- Ti2PdPtGeSi [P-4m2], 2 + 2 superlattice: revTPSS orientationally averaged effective hole mass (harmonic average) 0.803 m₀
- TiSe2 (titanium diselenide), sheet: rev-vdW-DF2 electronic density of states near the Fermi level (within about 0.2 eV) 0.334 states/eV per atom
- Ba2SnGeO6 [P4/mmm], 1 + 1 superlattice: PBEsol density ρ 7.101 g/cm3, ⟨dNN⟩ 2.133 Å, lattice constant a 4.051 Å, length of lattice vector c 8.010 Å, average nearest-neighbor distance around Sn (CN = 6) 2.059 Å, average nearest-neighbor distance around Ge (CN = 6) 1.976 Å
- FePdNiPt [P4/mmm], 1 + 1 superlattice: PBEsol density ρ 13.17 g/cm3, ⟨dNN⟩ 2.577 Å, lattice constant a 3.779 Å, length of lattice vector c 7.345 Å, average nearest-neighbor distance around Ni (CN = 12) 2.588 Å, average nearest-neighbor distance around Pt (CN = 12) 2.709 Å
- Cr2RhCo [Fm-3m]: RPBE calculated electronic band gap 0.00 eV
- NiMn [P-6m2]: PBEsol (remark: doubtful) average volume per atom 10.3 Å³/atom [observed: NiMn (P4/mmm): volume 11.89 Å³/atom (diffraction)]
- antiperovskite Cu3PdN: PBEsol electronic density of states near the Fermi level (within about 0.4 eV) 0.146 states/eV per atom
- Bi2Se2Te, sheet: LDA calculated electronic band gap 1.06 eV